MgSiO3 perovskite, lead substituting for silicon, 25% Pb-doped
functional: DD-PBE0
theoretical widest gap near the Fermi level: 5.072 eV
theoretical gap between filled and empty levels: 5.072 eV
lab value: undoped MgSiO3 (enstatite, Pbca): band gap 8.8 eV (300 K, normal-incidence specular reflectance)

TlCsCl2 in R3m, cadmium substituting for thallium, 14.3% Cd-doped
functional: DD-r2SCANH
remark: doubtful
theoretical widest gap near the Fermi level: 2.965 eV

Pb8STe7 in P-1
functional: HSE06
theoretical widest gap near the Fermi level: 1.047 eV
theoretical gap between filled and empty levels: 1.047 eV

BaNCOI in Pnma, Si substituting for C, 1 in 8
functional: HSE06
theoretical widest gap near the Fermi level: 3.767 eV
theoretical gap between filled and empty levels: 3.767 eV

Ta4Ca4SO13 in P1, near pair
functional: r2SCAN
remark: doubtful: the cell isn't fully relaxed
theoretical widest gap near the Fermi level: 1.996 eV
theoretical gap between filled and empty levels: 1.996 eV

Sr2SnO4 in P42/ncm, Lu substituting for Sr, 1 in 8
functional: optB88-vdW
theoretical widest gap near the Fermi level: 2.498 eV
theoretical gap between filled and empty levels: 0.000 eV
lab value: undoped Sr2SnO4 (Cmce): optical gap 4.6 eV (roughly, at an unstated temperature, by optical absorption)

LuKO2 in R-3m, neutral lutetium antisite on the potassium site, supercell size: 28 atoms
functional: HSE06
theoretical widest gap near the Fermi level: 3.772 eV
theoretical gap between filled and empty levels: 0.248 eV
net spin moment of the cell: 1.998 μB
largest spin moment on one atom: 0.738 μB

Cd2Pb2S3Se in R-3m, antimony substituting for selenium, 1/4 substitution
functional: rVV10
theoretical widest gap near the Fermi level: 0.290 eV
theoretical gap between filled and empty levels: 0.000 eV

In2Li2SiS6 in Cc, neutral sulfur vacancy defect (site 6 of 6), supercell size: 44 atoms
functional: HSE06
theoretical widest gap near the Fermi level: 2.916 eV
theoretical gap between filled and empty levels: 2.916 eV
lab value: undoped In2Li2SiS6 (Cc): optical gap 3.61 eV (at an unstated temperature)

zinc-blende BeS in F-43m, carbon substituting for beryllium, 1/27 substitution
functional: HSE06
theoretical widest gap near the Fermi level: 1.781 eV
theoretical gap between filled and empty levels: 1.781 eV
lab value: undoped BeS (F-43m): band gap 5.5 eV

wurtzite CdTe in P63mc, Zn substituting for Cd, 1 in 18
functional: HSE06
theoretical widest gap near the Fermi level: 1.632 eV
theoretical gap between filled and empty levels: 1.632 eV
lab value: CdTe (P63mc): band gap 1.47 eV (film, UV-Vis absorption)

Zr3S5Se in P1
functional: TPSSh
theoretical widest gap near the Fermi level: 1.408 eV
theoretical gap between filled and empty levels: 1.408 eV

SnMn2S6 in C2/m
functional: HSE06
theoretical widest gap near the Fermi level: 0.659 eV
theoretical gap between filled and empty levels: 0.659 eV
largest spin moment on one atom: 3.458 μB

V5S8 in C2/m, fluorine substituting for sulfur (site 2 of 3), 1/16 substitution
functional: HSE12
theoretical widest gap near the Fermi level: 0.983 eV
theoretical gap between filled and empty levels: 0.983 eV
net spin moment of the cell: 19 μB
largest spin moment on one atom: 1.937 μB

Cs3HSe2O8 in C2/m
functional: HSE06
remark: doubtful: the cell's symmetry or starting geometry may have kept it from a lower structure
theoretical widest gap near the Fermi level: 6.104 eV
theoretical gap between filled and empty levels: 6.104 eV

GaIn2Se3 in C2/m, neutral gallium antisite on the indium site (next to 1 In and 3 Se), supercell size: 36 atoms
functional: HSE03
theoretical widest gap near the Fermi level: 1.522 eV
theoretical gap between filled and empty levels: 1.522 eV